DFT results

When Zn2Ag3La(10-10) (P63/mmc) (7.9 Å film) is calculated with HSE06, the theoretical energy gap is 0.00 eV. When V5Pt4Ni (P4/mmm) is calculated with HSE06, the theoretical energy gap is 0.00 eV. When Hg2AgBSe4 (I-4) is calculated with HSE12, the theoretical energy gap is 0.91 eV. When ZnPtSr(010) (Pnma) (6.7 Å film) is calculated with HSE06, the theoretical energy gap is 0.00 eV. When Ta2Se (P4/nmm) is calculated with rVV10, the theoretical energy gap is 0.00 eV. Experimentally, it has a band gap of 0 eV (a metal, no gap). We ran r2SCAN on CuMgBa(100) (P4/nmm) (10.8 Å film) and found that its theoretical energy gap is 0.00 eV. We ran HSE06 on the (11-20) surface of Ga5N2As2Sb (R3m) (5.6 Å film) and found that its theoretical energy gap is 1.09 eV. When a sheet of NiPt3O8 (R-3m) (2 layers) is calculated with HSE06, the theoretical energy gap is 2.09 eV. When CoNb(10-10) (P63/mmc) (8.6 Å film) is calculated with r2SCAN, the theoretical energy gap is 0.00 eV. We ran MS1 on NbMgCaN3 (C2) and found that its theoretical energy gap is 1.56 eV. We ran PBEsol on a (101) film of ZrCo2Ni4 (about 11 Å thick (on the ordered crystal's own axes), with Pd for the outermost Ni) and found that its theoretical energy gap is 0.00 eV. We ran HSE06 on the (11-20) surface of MgPb3SnS5 (R3m) (8.1 Å film) (remark: doubtful: the cells may differ in a second way, such as a distortion that only some of them made, so their differences needn't come from the stated change) and found that its theoretical energy gap is 2.12 eV. When CdBe4Te5(100) (I-4m2) (4.1 Å film) is calculated with HISS+SOC, the theoretical energy gap is 2.89 eV. When Al4Mn2Hf (I4/mmm) is calculated with HSE06, the theoretical energy gap is 0.00 eV. We ran LDA on anti-CdCl2-type caesium oxide(11-20) (6.2 Å film) and found that its theoretical energy gap is 0.73 eV. Experiment gives bulk Cs2O (R-3m) a band gap of 2.0 eV. We ran HISS on RuNb2Te4(110) (C2/m) (10.6 Å film) (remark: doubtful) and found that its theoretical energy gap is 0.70 eV. We ran PBEsol+D3 on calcium hydride fluoride (F-43m) and found that its theoretical energy gap is 4.57 eV. We ran PBEsol on AuLaBa2(110) (P4mm) (11.1 Å film) and found that its theoretical energy gap is 0.00 eV. When Co4TaNbTi2Si4 (Pmm2) is calculated with PBEsol, the theoretical energy gap is 0.00 eV. When RhIr2Fe(100) (I4/mmm) (7.6 Å film) is calculated with PBEsol+DMFT, the theoretical energy gap is 0.00 eV. We ran HSE03 on Y6Sb5Se (C2/m) and found that its theoretical energy gap is 0.00 eV. We ran HSE06 on Sc3As2Se (Immm) and found that its theoretical energy gap is 0.00 eV. We ran HSE06@PBE on BiSbSTe2 (Cm) and found that its theoretical energy gap is 0.87 eV. We ran HISS on Cd4HgSeTe4 (Cm) and found that its theoretical energy gap is 1.33 eV. We ran r2SCAN+rVV10 on a sheet of CdI2-type silicon disulfide (P-3m1) (2 layers) and found that its theoretical energy gap is 1.73 eV. We ran PBEsol on Ga4PdSc5(101) (P4/mmm) (13.0 Å film) and found that its theoretical energy gap is 0.00 eV. We ran TPSSh on AlGaBAs2P (C2) and found that its theoretical energy gap is 1.16 eV. When MoTiC(110) (I41md) (6.0 Å film) is calculated with PBEsol, the theoretical energy gap is 0.00 eV. When the (100) surface of FrLiMgTe2 (I-4m2) (11.5 Å film) is calculated with HSE06 (remark: doubtful: the cells may differ in a second way, such as a distortion that only some of them made, so their differences needn't come from the stated change), the theoretical energy gap is 2.24 eV. We ran HSE06 on Pd5Sc4Ca(110) (P4/mmm) (4.7 Å film) and found that its theoretical energy gap is 0.00 eV. When PdCo4Sc5 (P4/mmm) is calculated with PBEsol, the theoretical energy gap is 0.00 eV. When Mo3Ta3C4(110) (P4mm) (4.4 Å film) is calculated with HSE06, the theoretical energy gap is 0.00 eV.